Simulation summary

When NdTeF (Cmme, No. 67) is calculated with DFT-HSE06, the theoretical E_gap is 0.66 eV. We ran revTPSS on Zr4RuCu (P4/mmm, No. 123) and found that its theoretical E_gap is 0.00 eV. We ran DFT-PBEsol on ZrPtGe (F-43m, No. 216) (biaxially strained by -1.5% in the (001) plane) and found that its theoretical E_gap is 1.20 eV. When CsNaSe (P42/mmc) is calculated with DFT-HSE06, the theoretical E_gap is 1.79 eV. When Sr2Zn3CdO6 (C2) is calculated with evGW0@r2SCAN, the theoretical E_gap is 2.61 eV. We ran DFT-HSE06 on AuCu2PSe4 (I-42m, No. 121) and found that its theoretical E_gap is 0.93 eV. When VSi3C4 (Cm) is calculated with DFT-HSE06 (remark: doubtful), the theoretical E_gap is 0.70 eV. We ran TPSS on LiYSe2 (P4/mmm) (on the lattice of LiYS2) and found that its theoretical E_gap is 0.00 eV. When La4CdNiO4 (Cmmm, No. 65) is calculated with DFT-HSE06, the theoretical E_gap is 0.00 eV. When PbSiO4 (Cmmm, No. 65) is calculated with evGW0@r2SCAN, the theoretical E_gap is 1.23 eV. We ran PBE0 on rhombohedral perovskite lanthanum chromite (remark: not the ground state) and found that its theoretical E_gap is 4.41 eV. Experimentally, LaCrO3 (Pnma) has a band gap of 3.21 eV (powder). We ran SCAN0 on wurtzite GaP (P63mc) (+2.4% biaxial strain in the (10-10) plane) and found that its theoretical E_gap is 2.66 eV. Experimentally, GaP (P63mc) has a band gap of 2.19 eV (nanostructure, film, 10 K, photoluminescence excitation). We ran HISS+SOC on Au2GeSiS4 (Fmm2) (on the lattice of Ag2GeSiS4) and found that its theoretical E_gap is 2.20 eV. We ran DFT-HSE06 on La6As3P (Cm) (+1.5% uniaxial strain along [100], other dimensions held) and found that its theoretical E_gap is 0.00 eV. When YAuSe2 (C2/m, No. 12) is calculated with mTASK, the theoretical E_gap is 2.57 eV. We ran DFT-HSE06 on AuSiAs (R3m, No. 160) (-1.5% [11-20] uniaxial strain) and found that its theoretical E_gap is 1.20 eV.